Calculated properties

[HSE06] Pb₃Zn₂Te₅ in #119: calculated lowest direct band-gap energy E_dir = 1.136 eV
[MACE-MPA-0 (machine-learned potential)] L10 VIr, (100) biaxial strain, ε = +1%: mean atomic volume = 14.0 Å³ per atom; vs experiment: unstrained VIr (P4/mmm): volume 14.00 Å³/atom (diffraction)
[PBEsol+D3(BJ)] ordered KMgP₀.₅As₀.₅ in #99: calculated lowest direct band-gap energy E_dir = 1.431 eV
[PBEsol+SOC] NaBaAgSnS4 in I-4: calculated electronic band gap = 1.13 eV